Formula, Space group, System, Method, Volume [Å³ per atom], experiment
Cu3Au-type Pt₃Pb, -, -, DFT-r2SCAN, 17.1, volume 16.71 Å³/atom (diffraction)
Au1 Gd1 In1, #189, -, DFT-r2SCAN, 23.3, volume 22.73 Å³/atom (diffraction)
O6 Pb1 Ra2 Te1, #148, -, DFT-r2SCAN, 16.8, -
Co9 Fe6 Ni2 Y2, #166, -, DFT-r2SCAN, 13.0, -
Co2 Ga1 Ir4 W1, #123, spin polarisation off, DFT-r2SCAN, 13.3, -
Au1 Cr2 Cu1, #123, -, DFT-PBE, 14.3, -
InP₃ (indium triphosphide), #166, -, r2SCAN+rVV10, 20.0, volume 19.79 Å³/atom (diffraction)
yellow thallous iodide, -, -, DFT-PBE, 42.5, volume 38.86 Å³/atom (diffraction)
Bi5 Ni5 Sb3 Th6, #1, -, DFT-r2SCAN, 24.1, -
Ag2 Cs1 F7, #60, -, DFT-r2SCAN, 18.9, -
Co1 La2 O6 Sn1, #14, -, DFT-PBE, 13.4, -
K2Sr(O2)2, Ibam, -, DFT-r2SCAN, 16.8, -